VASP (PBEsol with hybrid band edges) run on GaSb, doped with 10^18.82 cm⁻³ Zn, grown at 500 °C with anion share 0.7 finished: log₁₀ of the free-hole density nh in cm⁻³ = 18.82, log₁₀(solubility/cm⁻³) = 20.20, supersaturation of the dopant = -0.526 eV
Our DFT code (r²SCAN) run on 10^16 cm⁻³ Na-doped SnO from growth at 500 °C and anion share 0 (remark: in holes, at the solubility limit) finished: log₁₀(doping limit/cm⁻³) = 19.79
an optimally tuned hybrid (PBE-based) run on InGe2SbO8 [C2/c] finished: short-range HFX fraction αSR (tuned) = 25.6 %, WF spread Ω for the orbital used to tune the hybrid = 0.82 Å²
r²SCAN run on Gd3Sc3IrPd2 [P-62m], H_i finished: E_bind (single H interstitial) = 0.61 eV, relaxation volume Ω_rel of an interstitial hydrogen atom = 1.2 Å^3, change in total magnetic moment of the cell on adding one H atom = -0.54 μ_B
r²SCAN run on Nb3Ru2CuSn3 [Cc], (110) surface (remark: may be polar) finished: surface energy per unit area = 1.9 J/m^2
r²SCAN run on TlCaP3O9 [P-6c2] finished: cell volume per atom = 15 Å³ per atom
r²SCAN+D4 run on ZnPoO3 [P4mm] finished: ΔEf = -1.2 eV/atom
r²SCAN run on Ni2Ga2Ge [P-3m1], (10-10)-oriented surface, treated as non-magnetic finished: work function φ = 4.5 eV
VASP (PBEsol with hybrid band edges) run on tantalum-doped WSe2 with a dopant concentration of 10^20.52 cm⁻³, annealed at 1050 °C after growth at 1075 °C, an anion share of 0.8 and a hydrogen partial pressure of 10^−1 bar finished: log₁₀ of the free-hole density nh in cm⁻³ = 20.52, acceptor level EA = 0.158 eV, log₁₀(solubility/cm⁻³) = 20.67, supersaturation of the dopant = -0.0854 eV
HSE06 run on rock-salt europium(II) oxide finished: max. atomic moment = 6.78 μ_B, μ_0M_s = 2.43 T, E(lowest non-FM order) − E(FM) = 13 meV per magnetic atom [experimental value: ordered moment 6.9 μB (rock salt, for Eu), saturation magnetisation 2.4 T (extrapolated to 0 K)]
r²SCAN+rVV10 run on BaOsO5 [P4] finished: calculated Eg = 1.4 eV
r²SCAN+rVV10 run on MgInAlO4 [Imma] finished: crystallographic density Dx = 4.94 g/cc, formation energy with respect to competing phases = 93 meV per atom, cohesive energy = 5.47 eV/atom
GGA-PBE run on LaCoSi [P4/nmm] finished: crystallographic density Dx = 6.23 g/cc, formation energy with respect to competing phases = -71 meV per atom, cohesive energy = 5.29 eV/atom, total DOS at the Fermi energy = 0.45 per eV per atom
r²SCAN+U run on PbMnSbO6 [P312] finished: calculated Eg = 0.0 eV
Our DFT code (PBEsol) run on HfO2: monoclinic HfO2 with 3 C, 1 F and 1 H added, and 3 O removed, in charge state +2, structure be5691 finished: ΔE vs. initial structure = -4.44 eV
r²SCAN run on Ti3As4Se2S4 [P-3m1] finished: crystallographic density Dx = 3.99 g/cc, formation energy with respect to competing phases = 5 meV per atom, cohesive energy = 4.25 eV/atom, total DOS at the Fermi energy = 0.15 per eV per atom
HSE06 run on Hg3MoO6 [R-3] finished: calculated minimum direct band gap = 1.46 eV
HSE06 run on orthorhombic silver(I) sulfate [Fddd] finished: calculated Eg = 3.0 eV [experimental value: optical gap 3.86 eV (at room temperature, by diffuse reflectance, on a polycrystalline sample)]
r²SCAN run on ScNi4Cu [P-6m2] finished: crystallographic density Dx = 7.50 g/cc, formation energy with respect to competing phases = 47 meV per atom, cohesive energy = 4.65 eV/atom, total DOS at the Fermi energy = 0.90 per eV per atom
r²SCAN run on Zr2Al4C5 [R-3m] finished: total magnetic moment per atom = 0.0 μ_B/atom
r²SCAN run on KNaLaTaO5 [P4/nmm] finished: crystallographic density Dx = 5.51 g/cc, formation energy with respect to competing phases = -22 meV per atom, cohesive energy = 6.11 eV/atom
r²SCAN+rVV10 run on Na2TlCuO2 [I4/mmm] finished: crystallographic density Dx = 6.06 g/cc, formation energy with respect to competing phases = 35 meV per atom, cohesive energy = 3.47 eV/atom
VASP (PBEsol) run on 10^19.87 cm⁻³ Nb-doped WS2 from growth at 900 °C and anion share 1 finished: log₁₀ of the free-hole density nh in cm⁻³ = 19.87, acceptor level EA = 0.110 eV, log₁₀(solubility/cm⁻³) = 20.74, supersaturation of the dopant = -0.503 eV
r²SCAN run on Eu2ThO4Se [P4/mmm] finished: ΔEf = -3.3 eV/atom
r²SCAN run on Ti3V2Ga3 [P63/mcm] finished: max. atomic moment = 1.29 μ_B, μ_0M_s = 0.00 T, absolute DOS spin polarization at EF = 0.0 %, E(lowest non-FM order) − E(FM) = -50 meV per magnetic atom
PET-MAD, on structures that it relaxed and DFT didn't run on TiNbPt8 [R-3m], (0001)-oriented surface (remark: on (0001), nearest to Pt) finished: dissociative adsorption barrier of gas-phase H2O (MLIP, on MLIP-relaxed structures) = 0.56 eV, ΔE‡(H2O* dissociation, MLIP//MLIP) = 0.96 eV, H2O dissociation TS energy from a machine-learning potential on structures it optimized = 0.56 eV, dissociative adsorption energy of H2O with fragments on neighboring sites, relaxed and evaluated with a machine-learned potential = 0.51 eV
r²SCAN run on Ca2NiCu [Fm-3m], (210)-oriented surface, treated as non-magnetic finished: surface energy per unit area = 0.7 J/m^2
r²SCAN+rVV10 run on rhombohedral germanium monotelluride finished: total magnetic moment per atom = 0.0 μ_B/atom
r²SCAN run on Eu2O2(CO3) [C2] finished: crystallographic density Dx = 6.33 g/cc, formation energy with respect to competing phases = 39 meV per atom, cohesive energy = 5.87 eV/atom, total DOS at the Fermi energy = 0.15 per eV per atom
r²SCAN+rVV10 run on EuPb2Bi2 [P-3m1] (remark: the magnetic order is undecided) finished: total magnetic moment per atom = 1.4 μ_B/atom
r²SCAN+rVV10 run on NaGaSiTe4 [I-4] finished: total magnetic moment per atom = 0.0 μ_B/atom
GGA-PBE run on Ba2Ir [I4/mcm], (110) surface (remark: perhaps lowered by a distortion) finished: surface energy per unit area = 0.2 J/m^2